Computed values

| formula | symmetry | case | measured | functional | remark | result |
|---|---|---|---|---|---|---|
| monoclinic CuMnO2 | C2/m, no. 12 | - | ordered moment = 3.03 μB (for Mn, roughly, at 4 K, by neutron diffraction, on a powder) | r²SCAN | not the ground state | D(E) averaged from about 0.4 eV below to about 0.4 eV above EF 0.060 states/eV per atom; spin polarization near the Fermi level 98.94 %; largest on-site spin moment 3.308 μ_B |
| InBN2 | P3m1 | - | - | HSE06@PBE | - | calculated E_gap 1.8 eV |
| θ-Al2Cu | I4/mcm | (101) surface, 9.4 Å film | - | GGA-PBEsol | - | γ_surf 1.3 J/m2 |
| tetragonal TaNbTe8 | P422, no. 89 | (100) slab, 6.5 Å film | - | DFT-LDA | doubtful: it includes the strain energy of another functional's geometry | γ_surf 0.2 J/m2 |
| monoclinic GeSi2N4 | Cc, no. 9 | neutral germanium vacancy defect, 28-atom cell | - | GGA-PBEsol | - | cell spin magnetic moment 4 μ_B |
| WMoSe4 | Pmma | neutral Se vacancy (next to 2 Mo and 1 W), 24-atom cell | Mo0.5W0.5Se2 (monolayer, P63/mmc): optical gap = 1.57 eV (monolayer, 300 K, photoluminescence) | HSEsol | - | calculated largest gap near EF 0.781 eV; calculated ε(lowest unoccupied) − ε(highest occupied) 0.781 eV |
| Ir4Pt | I4/m | (110) surface, 4.3 Å film | - | PET-MAD-S 1.6 (machine-learned potential) | - | γ_surf 3.0 J/m2 |
| CdPbSTe | R3m | (11-20) surface, 4.2 Å film | - | DFT-LDA | - | IP 5.2 eV |
| rhombohedral Li2TaSbO6 | R-3, no. 148 | (11-20) slab, 7.8 Å film | - | PW91 | - | E_vac − E_CBM 5.2 eV |
| orthorhombic MnZnTe2 | Pnnm, no. 58 | - | - | DFT-LDA | - | magnetic moment per atom 0.7 μB per atom |
| monoclinic SiGeCO6 | P2, no. 3 | - | - | GGA-PBE | - | E_form -1.7 eV/atom |
| orthorhombic ZrTiN | Cmmm, no. 65 | (100) slab, 3.5 Å film | - | r2SCAN+SOC | - | D(E) averaged from about 0.2 eV below to about 0.2 eV above EF 0.769 states/eV per atom |